DFT results

Calculations on hexagonal tantalum diboride (+3% biaxial (10-10) strain at constant perpendicular cell length) with PBEsol+SOC yield a density of states within about 0.2 eV of the Fermi level of 0.371 states/eV per atom and a mean Fermi velocity of 7.847 10⁵ m/s.
Calculations on CoPtNiSi3 in Pmm2, orthorhombic (biaxial ε_∥ = -0.5%, (100) plane) with TPSS yield a density of states within about 0.2 eV of the Fermi level of 0.544 states/eV per atom.
Calculations on SrPdFeAl5 in Imm2, orthorhombic with DFT-LDA yield a density of states within about 0.2 eV of the Fermi level of 0.651 states/eV per atom, a spin polarisation near the Fermi level of -12.25 % and a largest spin moment on one atom of 0.554 μB.
With r2SCAN meta-GGA, we obtain for Lu3NiGa2Al3 in P-62m, hexagonal (using the Sc3NiGa2Al3 cell parameters) a density of states within about 0.2 eV of the Fermi level of 0.240 states/eV per atom.
Calculations on Ag7Cd in Fm-3m with WC yield a density of states within about 0.2 eV of the Fermi level of 0.289 states/eV per atom.
With DFT-LDA, we obtain for ditantalum boride in I4/mcm, tetragonal (biaxial ε_∥ = +4.5%, (001) plane) a density of states within about 0.2 eV of the Fermi level of 0.523 states/eV per atom, an energy relative to the unstrained cell of 80.39 meV/atom and a mean in-plane stress, positive in tension of 20.68 GPa.
With r2SCAN meta-GGA, we obtain for AgCu2ZrSe4 in I-42m a density of states within about 0.2 eV of the Fermi level of 0.869 states/eV per atom.
Calculations on CdCu4O5 in I4/mmm, tetragonal with DFT (PBEsol) yield a density of states within about 0.2 eV of the Fermi level of 0.581 states/eV per atom.
With r2SCAN meta-GGA, we obtain for Hf2MnSe4 in C2/m, monoclinic a density of states within about 0.2 eV of the Fermi level of 0.333 states/eV per atom, a spin polarisation near the Fermi level of 1.85 % and a largest spin moment on one atom of 4.136 μB.
Calculations on L10 CoPt (+0.5% uniaxial deformation along [001]) with DFT (PBEsol) yield a density of states within about 0.2 eV of the Fermi level of 1.078 states/eV per atom, a mean Fermi velocity of 3.876 10⁵ m/s, a spin polarisation near the Fermi level of -62.06 %, a largest spin moment on one atom of 1.838 μB, an energy relative to the unstrained cell of 0.150 meV/atom and a uniaxial stress, positive in tension of 1.209 GPa. In the lab, CoPt (P4/mmm) shows an ordered moment of 1.7 μB (for Co, on a powder).
With WC, we obtain for Zr4O2SbS in P-6m2, hexagonal (using the Zr4C2SbS cell parameters) a density of states within about 0.2 eV of the Fermi level of 0.614 states/eV per atom.
With rSCAN, we obtain for TaNbC2 in P-3m1 (at 4 GPa) (remark: doubtful) a density of states within about 0.2 eV of the Fermi level of 0.458 states/eV per atom.
With r2SCAN-L, we obtain for Sc6In2N in Fm-3m, cubic (biaxial ε_∥ = +3%, (111) plane) a density of states within about 0.2 eV of the Fermi level of 1.057 states/eV per atom, an energy relative to the unstrained cell of 18.09 meV/atom and a mean in-plane stress, positive in tension of 4.942 GPa.
Calculations on Ba3NbO5 in Immm, orthorhombic with r2SCAN meta-GGA yield a density of states within about 0.2 eV of the Fermi level of 0.441 states/eV per atom.
With DFT (PBEsol), we obtain for PtTlSe in C2/m, monoclinic a density of states within about 0.2 eV of the Fermi level of 0.189 states/eV per atom.
Calculations on BaAg2Pd in Cmcm, orthorhombic (biaxial ε_∥ = +1.6%, (100) plane) with vdW-DF-cx yield a density of states within about 0.2 eV of the Fermi level of 0.358 states/eV per atom.